Calculated properties

Compound, Symmetry, System, Functional, Remark, Result, experiment
orthorhombic WAlSe2S2, No. 65, -, HISS, -, DOS within ~0.4 eV of EF 0.397 states/eV per atom; maximum zone-centre vibrational frequency of the computational cell 448.4 cm^-1, -
cubic InSnP, No. 216, -, PET-OMat-S (machine-learned potential), -, atomic volume 28 Å³ per atom, -
rhombohedral FrBiF6, No. 148, -, SOGGA, doubtful, hole effective mass (harmonic mean over directions) 3.868 m0, -
Zn2SiO4-III, Pnma, -1% biaxial strain in the (010) plane, GGA-PBEsol, -, atomic volume 12 Å³ per atom, unstrained Zn2SiO4 (R-3): volume 12.46 Å³/atom (diffraction)